Benchmark for LiCdBO3 (P-6)

Lattice constant c: calculated: DFT (r2SCAN) 3.254 Å | expt.: 3.264 Å (hexagonal, single crystal, X-ray diffraction); 3.264 Å (diffraction); 3.259 Å (diffraction)